At the r2SCAN+rVV10 level, rhombohedral Ge2BiNbO6 (R3) shows a volume of 15.8 Å3/atom.
According to GGA-PBEsol, rhombohedral SiO2 (R32) has a volume of 16.1 Å3/atom. Measurements on SiO2 (P3121) find a volume of 12.62 Å³/atom (diffraction).
According to GGA-PBEsol, rhombohedral AgSr2As (R-3m) has a volume of 32.7 Å3/atom.
According to HSE, Ta2V3Re (R-3m) has a volume of 15.1 Å3/atom.
At the LDA+U level, tetragonal GaAg2EuGe (I4mm) shows a volume of 19.8 Å3/atom.
According to PET-OMat-S (machine-learned potential), Pb4S3Se (Pmmm) has a volume of 27.8 Å3/atom.
At the r²SCAN level, rhombohedral ZnCdCa2Se4 (R3m) shows a volume of 30.3 Å3/atom.
At the PET-MAD-S 1.6+D3(BJ) (machine-learned potential) level, cubic double perovskite NbAlSr2O6 (+4.5% strain applied along the [111] axis) shows a volume of 12.0 Å3/atom.
According to r2SCAN+SOC, RuAl3 (C2/c) has a volume of 14.8 Å3/atom.
At the vdW-DF level, tetragonal SNF (P-42_1c) shows a volume of 15.0 Å3/atom.
At the r2SCANh level, orthorhombic BiInO4 (Cmcm) shows a volume of 15.1 Å3/atom.
At the AM05 level, rhombohedral ordered CaMg1.5Zn0.5 (R-3m) shows a volume of 25.2 Å3/atom.
At the SCAN+rVV10 level, trigonal ScInRb2S4 (P-3m1) shows a volume of 24.4 Å3/atom.
At the PET-OMat-S (machine-learned potential) level, cubic IrRh3 (Pm-3m) shows a volume of 14.1 Å3/atom.
At the GGA-PBEsol level, hexagonal ZnNiBa (P6_3/mmc) shows a volume of 23.5 Å3/atom.
At the GGA-PBEsol level, Rb2TlAsO4 (Imm2) shows a volume of 20.1 Å3/atom.
At the SevenNet-l3i5 (machine-learned potential) level, KNaNb2O6 (R3m) shows a volume of 13.4 Å3/atom.
At the optPBE-vdW level, monoclinic Sn2Pb4SeSTe4 (C2) shows a volume of 33.0 Å3/atom.
According to optPBE-vdW, hexagonal WC (P-6m2) (+0.8% uniaxial strain along [0001]) has a volume of 10.7 Å3/atom. When unstrained WC (P-6m2) is measured, the volume is 10.32 Å³/atom (diffraction).
At the SevenNet-0 (machine-learned potential) level, hexagonal Sc4O2SbTe (P-6m2) shows a volume of 17.3 Å3/atom.
According to GGA-PBEsol, orthorhombic ordered Ge0.125Si0.875 (Pmm2) has a volume of 20.4 Å3/atom.
According to AM05, hexagonal Mo3Ta4 (P6/mmm) has a volume of 17.1 Å3/atom.
At the optB88-vdW level, rhombohedral HgHfTe2 (R-3m) shows a volume of 36.3 Å3/atom.
At the r²SCAN level, hexagonal AlZr4C2P (P-6m2) shows a volume of 16.6 Å3/atom.
At the rSCAN level, Sc3Zr (P4/mmm) shows a volume of 24.3 Å3/atom.
According to PET-OMAD-S (machine-learned potential), AgGaC4P2N2 (Cmm2) has a volume of 27.2 Å3/atom.
According to HSE12s, orthorhombic Si5C (Imm2) (6 GPa) has a volume of 15.5 Å3/atom.
At the DFT-LDA level, Rb2AsOF5 (I4mm) shows a volume of 16.0 Å3/atom.
According to MACE-MPA-0 (machine-learned potential), epsilon-SnAg3 (Pmmn) (biaxial ε∥ = -1%, (001) plane) has a volume of 19.3 Å3/atom. When unstrained SnAg3 (Pmmn) is measured, the volume is 18.49 Å³/atom (diffraction).
According to GGA-PBEsol, monoclinic NaGeH (P2_1/m) has a volume of 17.3 Å3/atom.
According to MACE-MPA-0 (machine-learned potential), cubic Ag4PdY (F-43m) has a volume of 19.5 Å3/atom.
At the HSE03 level, rhombohedral TaSc6O12 (R-3) shows a volume of 11.4 Å3/atom.